the (10-10) YbNiAl surface (space group P-62m, No. 189) (d_slab = 22.8 Å) was studied in r²SCAN+rVV10 (remark: doubtful: it includes the strain energy of another functional's geometry), where its surface energy equals 1.59 J/m².
Within HSE06, PdAl3 (space group Pnma, No. 62) is found to have a density of states within about 0.4 eV of the Fermi level of 0.215 states/eV per atom.
Within r2SCAN, the (11-20) Ba2RhNi surface (space group R3m, No. 160) (d_slab = 6.4 Å) is found to have a density of states within about 0.2 eV of the Fermi level of 0.824 states/eV per atom, a spin polarisation near the Fermi level of -23.16 % and a largest spin moment on one atom of 0.306 μB.
ordered In0.75Ga0.25Te0.5Se0.5 (space group Pm, No. 6) was studied in r²SCAN+D4+SOC, where its mean electron mass equals 0.13 electron masses.
Within PBEsol, a Zn-on-Au substitution (next to 7 In and 1 Sb) in Au3In4Sb2 (space group P3m1, No. 156) (sublattice concentration 1/12) (remark: doubtful) is found to have a substitution energy of 0.83 eV.
the (0001) Mg3YZn3 surface (space group P63/m, No. 176) (d_slab = 11.4 Å) was studied in N12-SX, where its work function equals 3.66 eV.
Within r2SCAN, a Zr-on-La substitution in LaTiPO (space group P4/nmm, No. 129) (sublattice concentration 1/8) is found to have a lattice constant a of 4.054 Å, a lattice constant c of 8.885 Å, a mean distance from the doped site to its 4 nearest neighbours of 2.072 Å and a change in volume per atom of -3.306 %.
the (110) B2 ErZn surface (d_slab = 7.4 Å) was studied in PBEsol, where its net moment equals 1.20 μB per atom.
Within HSE06, the (110) La4YGa5 surface (space group P4/mmm, No. 123) (d_slab = 5.2 Å) is found to have a work function of 2.87 eV.
A S-on-N substitution in Ba4N2FBr (space group R-3m, No. 166) (sublattice concentration 1/8) was studied in r2SCAN (remark: doubtful), where its net spin moment of the cell equals 0.287 μB and its largest spin moment on one atom equals 0.009 μB.
Within DSH, β-CuCNS (space group P63mc, No. 186) is found to have a calculated widest gap near the Fermi level of 4.458 eV and a calculated gap between filled and empty levels of 4.458 eV. Experimentally, it has a band gap of 3.6 eV.
Within PBEsol, an As-on-O substitution in scheelite HfGeO4 (sublattice concentration 1/16) is found to have a net spin moment of the cell of 1 μB and a largest spin moment on one atom of 0.180 μB.
Within vdW-DF-C09, a Hf-on-Ga substitution (site 2 of 2) in gamma-GaSe (space group R3m, No. 160) (sublattice concentration 1/14) (remark: doubtful: it includes the strain energy of another functional's geometry) is found to have a substitution energy of 1.02 eV.
Zr2TiRe8Al (space group P3m1) was studied in LDA, where its density of states within about 0.4 eV of the Fermi level equals 0.813 states/eV per atom.
Within HSE06, the (010) AgInTe2 surface (space group Pna21, No. 33) (d_slab = 9.1 Å) is found to have an electron affinity of 3.80 eV.
Within r²SCAN+rVV10, a Ta-on-W substitution (next to 6 Te) in ordered WS0.5Te1.5 (space group P-3m1, No. 164) (sublattice concentration 1/12) (remark: doubtful: the run may have ended in a false, metastable or unconverged electronic or spin state) is found to have a net spin moment of the cell of 0.165 μB and a largest spin moment on one atom of 0.035 μB.